[HSE06@PBE] cubic disodium molybdate, +0.5% uniaxial strain along [001]: calculated energy gap = 6.33 eV; vs experimental value: unstrained Na2MoO4 (Fd-3m): optical gap = 4.57 eV (absorption edge from [F(R)hv]^2 plot, UV-Vis diffuse reflectance)
[PET-MAD-S 1.6 (machine-learned potential)] BAl3N4 (space group Pmm2) (remark: without LO-TO splitting): highest-frequency Γ mode without LO–TO splitting = 924 cm⁻¹
[DFT-PBE] Sc2ZrSiO7 (space group Cmc21): electron effective mass = 3.50 m_0
[r²SCAN+D4] Cs2Tl2Br3Cl3 (space group Fmm2), +0.8% uniaxial strain along [010]: calculated energy gap = 0.93 eV
[PET-OMat-S (machine-learned potential)] Al2Ni3P (space group R-3m): B0 = 160 GPa
[SevenNet-0 (machine-learned potential)] Sn2GeC (space group P-4m2) (remark: doubtful: it relaxed to a cell whose proportions differ from the given one's by over 8%): C44 = 21.06 GPa, isotropic Poisson ratio (VRH) = 0.364, empirically predicted hardness HV = 2.942 GPa, vL (polycrystal) = 3.879 km s⁻¹, polycrystalline transverse sound velocity = 1.792 km s⁻¹, θD from elastic constants = 214.4 K
[PET-OMat-S (machine-learned potential)] Ti4Al2CN (space group P-3m1), +1.5% biaxial strain in the (0001) plane: strain energy = 5.733 meV/atom, ⟨σ∥⟩ (tension positive) = 4.389 GPa
[DFT-PBEsol] tetragonal strontium titanium oxide (space group I4/mcm), +1% uniaxial strain along [001]: calculated energy gap = 1.98 eV; vs experimental value: unstrained SrTiO3 (perovskite, I4/mcm): band gap = 3.26 eV (single crystal, 3 K, optical absorption)
[DFT-PBE] Ti6NbN7 (space group R-3m), at 6 GPa: length of lattice vector a = 2.994 Å, c-axis lattice parameter = 51.69 Å, ρ_calc = 5.934 g/cm^3, mean nearest-neighbour (NN) spacing = 2.114 Å, minimum distance from N to its nearest neighbors = 2.097 Å, longest N–neighbour distance in the first coordination sphere = 2.195 Å
[PET-OMAD-S (machine-learned potential)] Si8C7Ge (space group Pm), +2.4% uniaxial strain along [001]: volume = 11.6 Å^3/atom
[HSE06@PBE] SnO (tin(II) oxide), two-dimensional (2D) nanosheet, -1.5% uniaxial strain along a shortest lattice vector: conduction band minimum below the vacuum level = 2.18 eV
[DFT-PBEsol] Ag7Cd (space group Cmmm), +2% biaxial strain in the (010) plane, other dimensions held: mean nearest-neighbour (NN) spacing = 2.913 Å, minimum distance from Ag to its nearest neighbors = 2.909 Å, longest Ag–neighbour distance in the first coordination sphere = 2.972 Å
[DFT (LDA)] MgB2Br8 (space group P-3m1): electron effective mass = 0.59 m_0
[DFT-r2SCAN] HfSnS2Se2, two-dimensional (2D) nanosheet (remark: doubtful): electron work function = 6.25 eV
[MACE-MPA-0 (machine-learned potential)] ordered Cd0.5Zn0.5Te (space group R3m), +1% uniaxial strain along [11-20]: volume = 33.4 Å^3/atom
[DFT (LDA)] PtCdPb (space group Imma): length of lattice vector a = 5.615 Å, cell length b = 6.225 Å, c-axis lattice parameter = 7.110 Å, ρ_calc = 13.76 g/cm^3, mean nearest-neighbour (NN) spacing = 2.785 Å